DFT results

Formula & Symmetry & System & experiment & Method & Result \\
\hline
MgFeMo$_{2}$O$_{8}$ & P1, no. 1 & - & - & r2SCAN+U & highest magnetic moment on any atom 3.39 μ_B; magnetisation μ$_{0M}$ 0.00 T; magnetic energy difference ΔE = E$_{other}$ − E$_{FM}$ (lowest-energy other order) -4 meV per magnetic atom \\
ZnFeO$_{3}$ & R3, no. 146 & double counting: following, kelvin: 600 & - & PBEsol+DMFT at 600 K & share of the density of states projected onto magnetic ions at the poorer gap edge in dynamical mean-field theory (0 if there is no gap or a wide band sets it) 13 % \\
Nd$_{4}$Ni$_{4}$O$_{11}$ & P$\bar{1}$, no. 2 & - & - & r2SCAN+U & mass density 7.39 g/cm^3; ΔE vs. competing phases 47 meV atom⁻¹; Fermi-level density of states 0.01 per eV per atom \\
ScNiSi$_{2}$ & Cmcm, no. 63 & - & - & PBE & E$_{f}$ -0.7 eV per atom \\
LaTiGe & P4/nmm, no. 129 & - & - & r²SCAN & E$_{f}$ -0.7 eV per atom \\
Mn3RhAl4 & P4/mmm & - & - & r²SCAN & highest magnetic moment on any atom 3.17 μ_B; magnetisation μ$_{0M}$ 0.95 T; Fermi-level spin polarization magnitude 23 %; magnetic energy difference ΔE = E$_{other}$ − E$_{FM}$ (lowest-energy other order) 7 meV per magnetic atom \\
Y$_{2}$ZnTe$_{4}$ & Fd$\bar{3}$m, no. 227 & - & - & HSE06+D3 & E$_{f}$ -1.3 eV per atom \\
YCo$_{3}$C & Pm$\bar{3}$m, no. 221 & - & - & r²SCAN & bulk modulus 156 GPa \\
manganese orthotitanate & I$\bar{4}$2d, no. 122 & - & Mn2TiO4 (spinel, Fd-3m): saturation moment per atom 0.071 μB (4.2 K, saturation); Mn2TiO4 (α, P4122): ordered moment 4.9 μB (for Mn, Mn I site, neutron diffraction) & r2SCAN+U & highest magnetic moment on any atom 4.03 μ_B; magnetisation μ$_{0M}$ 0.00 T; magnetic energy difference ΔE = E$_{other}$ − E$_{FM}$ (lowest-energy other order) -64 meV per magnetic atom \\
copper zinc germanium selenide & I$\bar{4}$, no. 82 & - & band gap 1.38 eV (powder, diffuse reflectance) & HSE06 & theoretical direct band gap 1.09 eV \\
Cs4BS2I3 & P-62m & - & - & HSE06 & theoretical band gap 3.7 eV \\
Ag2HgGeTe4 & I-4 & - & - & r²SCAN & atomic volume 32 Å3/atom \\